DFT results

Crystal & Space group & System & Functional & Remark & Average volume per atom [Å^3/atom] & expt. \\
\hline
BrLaS & P4/nmm, tetragonal & - & r2SCAN+D3(BJ) & - & 29 & - \\
In3Y & P63/mmc, hexagonal & - & r2SCAN+SOC & - & 25 & In3Y (Pm-3m): volume = 24.33 Å³/atom (diffraction) \\
F2La3LuN2Se2 & Cm, monoclinic & - & r2SCAN+SOC & - & 21 & - \\
ordered PbS0.75Se0.25 & I4/mmm, tetragonal & - & r2SCAN & - & 27 & - \\
Na2YBiO4 & P2/m & at 5 GPa & SevenNet-l3i5 (machine-learned potential) & - & 14 & - \\
Ge3Ir2Pd & P4/mmm, tetragonal & - & r2SCAN & - & 15 & - \\
LiNbO2 & R3m, rhombohedral & - & LDA & - & 9 & LiNbO2 (P63/mmc): volume = 9.66 Å³/atom (diffraction) \\
BaMg6N6Sr2 & P-31m, trigonal & - & PBEsol & - & 15 & - \\
Cu2NiSc3 & Cmmm, orthorhombic & at 4 GPa & PBEsol & - & 16 & - \\
rock-salt InSe & Fm-3m, cubic & - & PBEsol+SOC & - & 24 & - \\
BaPdZn2 & R-3m, rhombohedral & (0001) plane strained biaxially by +3.6% & optB88-vdW & - & 25 & - \\
ordered In0.75Ga0.25Se0.5S0.5 & R3m, rhombohedral & - & r2SCAN+D3(BJ) & - & 27 & - \\
L12 Pd3Ti & Pm-3m, cubic & (001) plane strained biaxially by -2% & r2SCAN-L & - & 15 & unstrained Pd3Ti (Pm-3m): volume = 13.94 Å³/atom (diffraction) \\
In4GaAs3Sb2 & R3m & - & optB88-vdW & - & 32 & - \\
In3Rh2 & P-3m1, trigonal & - & HSE06 & - & 19 & - \\
AlAs6In6Sb & R3m, rhombohedral & at 1 GPa & r2SCAN & - & 28 & - \\
CrSe2Ti & P-31m, trigonal & - & r2SCAN & doubtful & 19 & - \\
As3B4In2Sb3 & P3m1, trigonal & - & HSE06 & - & 20 & - \\
AsCu3S4 & I-42m, tetragonal & - & PBEsol & - & 18 & AsCu3S4 (Pmn21): volume = 18.27 Å³/atom (diffraction) \\
Ca4F4SeTe & Cmmm, orthorhombic & (001) plane strained biaxially by +3% & r2SCAN & - & 19 & - \\
rhombohedral KNbO3 & R3m, rhombohedral & - & HSE06 & - & 13 & KNbO3 (P4mm): volume = 12.98 Å³/atom (diffraction) \\
Mg2NF & R-3m & - & r2SCAN & - & 11 & Mg2NF (I41/amd): volume = 11.00 Å³/atom (diffraction) \\
AuLaPdRh & Pmmm, orthorhombic & - & LDA & - & 18 & - \\
Ag6InSn & P-6m2, hexagonal & - & LDA & - & 17 & - \\